Simulation summary

monoclinic MgZn2O3 (Cm) was studied in MACE-MPA-0 (machine-learned potential), where its atomic volume equals 12.3 Å³ per atom. Within WC, hexagonal V2STe2 (P-6m2) (no spin) is found to have an atomic volume of 21.2 Å³ per atom. Within rigid-ion Morse (force field), tetragonal Sr3Ti2SnO9 (P4/mmm) (-0.8% uniaxial strain along [001]) is found to have an atomic volume of 12.5 Å³ per atom. Within PET-OMAD-S (machine-learned potential), GaAlO3 (Cm) is found to have an atomic volume of 10.0 Å³ per atom. Within r²SCAN, monoclinic Ge7SSe3Te3 (Cm) is found to have an atomic volume of 25.1 Å³ per atom. orthorhombic ZnSc2S2Se2 (Cmm2) was studied in LDA, where its atomic volume equals 24.4 Å³ per atom. As measured, PbTiO3 (P4mm) has a volume of 12.67 Å³/atom (158 K, diffraction). Within GGA-PBEsol, cubic perovskite PbTiO3 is found to have an atomic volume of 12.0 Å³ per atom. Experiment gives NbO2 (I41/a) a volume of 11.68 Å³/atom (diffraction). Within SevenNet-l3i5 (machine-learned potential), monoclinic NbO2 (C2/m) is found to have an atomic volume of 14.0 Å³ per atom. Within SCAN, monoclinic Ga6Se7 (P21/m) (at 8 GPa) is found to have an atomic volume of 19.3 Å³ per atom. Ga3AlO6 (Cm) (-0.8% uniaxial strain along [010]) was studied in GFN1-xTB (tight binding), where its atomic volume equals 11.0 Å³ per atom. Within MACE-MPA-0 (machine-learned potential), rhombohedral SnGe7 (R3m) (+1.5% biaxial strain in the (0001) plane) is found to have an atomic volume of 25.3 Å³ per atom. orthorhombic PdNiGeSi (Pmn21) (-0.5% biaxial strain in the (100) plane) was studied in r²SCAN, where its atomic volume equals 14.1 Å³ per atom. Within GGA-PBEsol, tetragonal MoRu (P4/mmm) is found to have an atomic volume of 14.3 Å³ per atom. Within GGA-PBEsol, tetragonal Pb2MoWO8 (I-4) (-3% uniaxial strain along [110]) is found to have an atomic volume of 14.6 Å³ per atom. orthorhombic Pb3SnS4 (Cmmm) was studied in PET-OMat-S (machine-learned potential), where its atomic volume equals 26.5 Å³ per atom. Within GFN1-xTB (tight binding), monoclinic Al4P2AsSb (Cm) (-3% uniaxial strain along [010]) is found to have an atomic volume of 21.9 Å³ per atom. Within GGA-PBEsol, tetragonal Ni2Cu3Al3 (P4mm) (at 5 GPa) is found to have an atomic volume of 11.9 Å³ per atom. When unstrained SnSb (Fm-3m) is measured, the volume is 28.79 Å³/atom (diffraction). tetragonal SnSb (P4/mmm) (-0.75% uniaxial strain along [110]) was studied in r²SCAN, where its atomic volume equals 28.9 Å³ per atom. Within LDA, tetragonal Hg2SeTe (P-4m2) is found to have an atomic volume of 31.0 Å³ per atom. Experimentally, MnPtSn (F-43m) has a volume of 20.48 Å³/atom (diffraction). Within GGA-PBEsol, half-Heusler MnPtSn is found to have an atomic volume of 19.1 Å³ per atom. Within GGA-PBE, monoclinic CoNiGeSi (Pm) is found to have an atomic volume of 12.8 Å³ per atom. In the lab, ZnS (P63mc) shows a volume of 19.81 Å³/atom (diffraction). Within PET-OMat-S+D3(BJ) (machine-learned potential), 2H-ZnS is found to have an atomic volume of 19.5 Å³ per atom. Sc2GeTe4 (R3m) was studied in rev-vdW-DF2, where its atomic volume equals 28.9 Å³ per atom. In experiments on MoSi2 (I4/mmm) at ambient pressure, the volume is 13.42 Å³/atom (diffraction). α-MoSi2 (I4/mmm) (at 12 GPa) was studied in GGA-PBE, where its atomic volume equals 12.9 Å³ per atom.